Nb2W3Co4 (P-3m1, #164) by HSE12s → mean atomic volume 14.7 Å3/atom
PbSiGe6 (I-4, #82) by GFN1-xTB (tight binding) → mean atomic volume 25.7 Å3/atom
PdSe2Br6 (P-1, #2), under an applied pressure of 4 GPa by rVV10 → mean atomic volume 26.0 Å3/atom
BaSrPdPtH8 (Cm, #8) by MS1 → mean atomic volume 13.5 Å3/atom
zinc-blende boron phosphide by PBEsol → mean atomic volume 11.6 Å3/atom [observed: volume = 11.68 Å³/atom (diffraction)]
BeCd4Se5 (R3m) by r2SCAN+D4 → mean atomic volume 26.2 Å3/atom
Na3In3SeS5 (P31m, #157), under an applied pressure of 1.5 GPa by HSE06 → mean atomic volume 21.1 Å3/atom
Ag4Zn2Ga (Cmmm, #65) by PET-OMat-S (machine-learned potential) → mean atomic volume 17.7 Å3/atom
In5N2PAs2 (R3m, #160) by r2SCAN → mean atomic volume 22.4 Å3/atom
bct Si (I4/mmm), +1.5% uniaxial strain along [001] by WC → mean atomic volume 21.7 Å3/atom [observed: unstrained Si (Fd-3m): volume = 20.02 Å³/atom (298 K, diffraction)]
K2TlI3 (Immm, #71) by r2SCAN → mean atomic volume 44.4 Å3/atom
ScPbIO6 (P312) by HISS → mean atomic volume 14.5 Å3/atom